Calculated properties

Calculations on ScMoI2Cl4 [Pmma] with r²SCAN+U yield a mean atomic volume of 34 A^3/atom. Calculations on RhSi₂ [Fm-3m, cubic] with DFT-r2SCAN yield a mean atomic volume of 15 A^3/atom. Calculations on ReF4 [C2/m] with DFT-r2SCAN yield a mean atomic volume of 16 A^3/atom. Calculations on YbZn2Sb2 [P-3m1] with r²SCAN+rVV10 yield a mean atomic volume of 25 A^3/atom. With DFT-r2SCAN, we obtain for Ba2FeMoO6 [Cmcm] a mean atomic volume of 13 A^3/atom. In experiments on Ba2FeMoO6 (Fm-3m), the volume is 13.13 Å³/atom (diffraction). With r²SCAN+U, we obtain for Li2V5O13 [P1] a mean atomic volume of 14 A^3/atom. Calculations on BiNaO₂ [C2/c, monoclinic] with DFT-PBE yield a mean atomic volume of 16 A^3/atom. When it is measured, the volume is 15.60 Å³/atom (diffraction). Calculations on Ni₆TaTi [P-6m2, hexagonal] with DFT-r2SCAN yield a mean atomic volume of 12 A^3/atom.